Simulation summary

compound; space group; method; remark; E_form [eV/atom]; experiment
BaO₆SrTi₂; Fm3̄m, cubic; LDA; -; -3.56; -
C₃Si₂Zr; P3m1, trigonal; LDA; doubtful: it includes the strain energy of another functional's geometry; -0.08; -
Zn3PSb; Pmm2; PET-MAD-S 1.6 (machine-learned potential); -; -0.09; -
Li2TaVO6; R3; vdW-DF; doubtful: it includes the strain energy of another functional's geometry; -2.71; -
CuF₆MnV; P4₂nm, tetragonal; PBEsol; -; -2.18; -
Ba₂Cu₃O₇Sc; Pmmm, orthorhombic; r2SCAN; -; -1.99; -
HfN₄Si₂; Cc, monoclinic; LDA; doubtful: it includes the strain energy of another functional's geometry; -1.41; -
NiO; R3̄m, rhombohedral; PBEsol; -; -0.69; formation enthalpy = -239.7 kJ/mol (powder, 298 K, experimental value from Kubaschewski's thermochemical tables)